Simulation summary

| Compound | Space group | measured | Theory | Volume per atom [A^3/atom] |
|---|---|---|---|---|
| Na₃Mg₂CoO₆ | C2/m | - | r2SCAN+U | 10.2 |
| Ti₄V₂Sn₃C₃ | C2/c | - | r2SCAN | 14.4 |
| NaTaF₆ (sodium hexafluorotantalate) | Fm3̄m | - | r2SCAN | 18.2 |
| MgFe6Ge6 | Immm | MgFe6Ge6 (P6/mmm): volume = 13.76 Å³/atom (diffraction) | r2SCAN | 13.9 |
| NaYCu₂Sb₂ | P3̄m1 | - | r2SCAN | 23.1 |
| SrY₈ | Fmmm | - | r2SCAN | 35.2 |
| Ce2Pd2Cd | P4/mbm | - | r2SCAN | 23.8 |
| Zr₂AuP | R3̄m | - | r2SCAN | 20.0 |
| GdAu₂(SO₄)₄ | C2/m | - | r2SCAN | 14.1 |
| Nb₄Mo₂Ga₃C₃ | C2/c | - | r2SCAN | 14.0 |
| NaCaNbO₄ | Cmcm | - | r2SCAN | 15.1 |
| Mn₂IrTe₆ | P3̄1m | - | r2SCAN+rVV10 | 25.8 |
| KTiI₃ | P1 | - | r2SCAN+U+rVV10 | 38.4 |
| Rb₈Au₃OBr₃ | R3̄m | - | r2SCAN+rVV10 | 41.4 |
| Ca2TiWO6 | P21/c | - | r2SCAN+U | 11.6 |
| C₁₅H₁₃NO₄ | P1̄ | - | r2SCAN+rVV10 | 8.8 |
| Fr₂Mg₂Po₃ | C2/m | - | r2SCAN+rVV10 | 43.7 |
| Ca₂Zn₃GaAl₄ | P4̄m2 | - | r2SCAN | 19.3 |
| TlLaW2O8 | C2/m | - | r2SCAN | 14.7 |
| Ba3GaSn2O9 | P-3m1 | - | r2SCAN | 13.7 |
| C₅H₁₃ClN₂O₂S | P2₁/m | volume = 8.97 Å³/atom (100 K, diffraction) | r2SCAN+rVV10 | 8.7 |
| TiVCrFe | P4mm | - | r2SCAN | 13.2 |
| La₃Co₂(CN)₂N | I4/mmm | - | r2SCAN | 13.4 |
| La₃Ir₂Si₄ | C2/m | - | r2SCAN | 21.2 |
| Sc₄HfRh₅ | P4/mmm | - | r2SCAN | 16.8 |
| ZrTaAl₆ | P4/mmm | - | r2SCAN | 16.5 |
| Pd₇Cu₄Zn | P3̄m1 | - | r2SCAN | 13.7 |
| Ba₂NiPt₄Sn₃ | P4̄m2 | - | r2SCAN | 23.2 |
| Zr₂NiRh | P2₁/m | - | r2SCAN | 17.4 |
| Bi₂MgInO₆ | R3 | - | r2SCAN | 13.5 |
| BaSr3Pt | Pmn21 | - | r2SCAN+rVV10 | 46.3 |
| Sr₂Mg₃Si₄ | C2/m | - | r2SCAN | 22.7 |